| compound | space group | case | functional | calculated electronic band gap [eV] | experiment |
|---|---|---|---|---|---|
| 4H-GaSe | - | two-dimensional (2D) nanosheet, 1L | SCAN | 2.45 | GaSe (P63mc): band gap = 3.0 eV (film, 2 layers, 77 K, scanning tunnelling spectroscopy) |
| PtS2 | P-3m1 | sheet, 4 layers | PBE+D3(BJ) | 0.38 | PtS2 (1T layered, P-3m1): band gap = 1.03 eV (few layers, film, 3.8 nm, 77 K, STS) |